{"formula": "niobium germanide (Nb3Ge)", "sg": "Cmcm", "xc": "PET-MAD-S 1.6 (machine-learned potential)", "B_0 [GPa]": 157}
{"formula": "iron nickel platinum boride (Fe6NiPtB8)", "sg": "C2", "xc": "PET-OMat-S (machine-learned potential)", "B_0 [GPa]": 247}
{"formula": "YRh2Zn4 intermetallic", "sg": "P4_2/mnm", "xc": "PBEsol", "B_0 [GPa]": 124}
{"formula": "ZrSe", "sg": "Cmcm", "xc": "PBEsol", "B_0 [GPa]": 131}
{"formula": "Ca3Zn2Cd2 intermetallic", "sg": "Immm", "xc": "PET-MAD-S 1.6 (machine-learned potential)", "B_0 [GPa]": 35}
{"formula": "barium lanthanum magnesium silicide (BaLa3Mg10Si6)", "sg": "I4mm", "xc": "MACE-MPA-0 (machine-learned potential)", "B_0 [GPa]": 51}
{"formula": "GaAl3P2As2", "sg": "Amm2", "xc": "HSE06", "B_0 [GPa]": 82}
{"formula": "B2CV6", "sg": "R-3", "xc": "PET-MAD-S 1.6 (machine-learned potential)", "B_0 [GPa]": 190}
{"formula": "SiTeI", "sg": "C2/m", "xc": "optPBE-vdW", "B_0 [GPa]": 14}
{"formula": "chalcopyrite CuBSe2", "xc": "PBEsol", "B_0 [GPa]": 101}
{"formula": "Cd2Zn3Se2Te3", "sg": "Cm", "xc": "Stillinger-Weber (force field)", "B_0 [GPa]": 55}
{"formula": "lithium magnesium bismuth arsenide (Li2Mg2BiAs)", "sg": "P-4m2", "xc": "HSE06", "B_0 [GPa]": 42}
{"formula": "yttrium silver tin sulfide (YAgSn2S4)", "sg": "P2/m", "xc": "r2SCAN", "B_0 [GPa]": 67}
{"formula": "Mg2Cd3AgCu2 intermetallic", "sg": "C222", "xc": "SevenNet-l3i5 (machine-learned potential)", "B_0 [GPa]": 72}
{"formula": "titanium vanadium sulfide (Ti3VS8)", "sg": "Immm", "xc": "MACE-MPA-0 (machine-learned potential)", "remark": "doubtful: the cell is unstable against strain in DFT", "B_0 [GPa]": 76}
{"formula": "Sr2Mg5Ag5", "sg": "Pmmm", "xc": "SevenNet-0 (machine-learned potential)", "B_0 [GPa]": 46}
{"formula": "scheelite-type YVO4", "xc": "r2SCAN", "B_0 [GPa]": 155, "measured": "bulk modulus = 138 GPa (powder, high-pressure XRD)"}
{"formula": "SrMgIn3 intermetallic", "sg": "F222", "xc": "HSE06", "B_0 [GPa]": 40}
{"formula": "cadmium zinc tin antimonide (CdZnSn2Sb4)", "sg": "Ama2", "xc": "MACE-MPA-0 (machine-learned potential)", "B_0 [GPa]": 39}
{"formula": "Zr2TiRh3 intermetallic", "sg": "Immm", "xc": "PET-OMat-S (machine-learned potential)", "B_0 [GPa]": 165}
{"formula": "chalcopyrite AgTlS2", "xc": "PET-MAD-S 1.6 (machine-learned potential)", "B_0 [GPa]": 53}
{"formula": "MnCoSi2", "sg": "C2/m", "xc": "MACE-MPA-0 (machine-learned potential)", "B_0 [GPa]": 257}
{"formula": "MgRh2Ni intermetallic", "sg": "I-4m2", "xc": "PBEsol", "B_0 [GPa]": 186}
{"formula": "CrTe2I", "sg": "C2/m", "xc": "rVV10", "B_0 [GPa]": 25}
{"formula": "La4ZrSc3Bi2Sb2", "sg": "C2", "xc": "PET-OMat-S (machine-learned potential)", "B_0 [GPa]": 59}
{"formula": "In4GaAs2N3", "sg": "C2/m", "xc": "PET-MAD-S 1.6 (machine-learned potential)", "B_0 [GPa]": 88}
{"formula": "beta-RbSiH3", "xc": "PET-OMAD-S (machine-learned potential)", "B_0 [GPa]": 11}
{"formula": "Na2TeI6", "sg": "R-3", "xc": "PET-OMat-S+D3(BJ) (machine-learned potential)", "B_0 [GPa]": 12}
{"formula": "strontium lead tin selenide (SrPb2Sn3Se9)", "sg": "C2", "xc": "MACE-MPA-0 (machine-learned potential)", "remark": "doubtful: it relaxed to a cell whose proportions differ from the given one's by over 8%", "B_0 [GPa]": 19}
{"formula": "rubidium lutetium fluoride (Rb3LuF6)", "sg": "C2/m", "xc": "PBEsol", "B_0 [GPa]": 30}
{"formula": "RhPt2Zn", "sg": "R-3m", "xc": "PBEsol", "B_0 [GPa]": 243}
{"formula": "ScCu2Al3", "sg": "P6/mmm", "xc": "HSE06", "B_0 [GPa]": 105}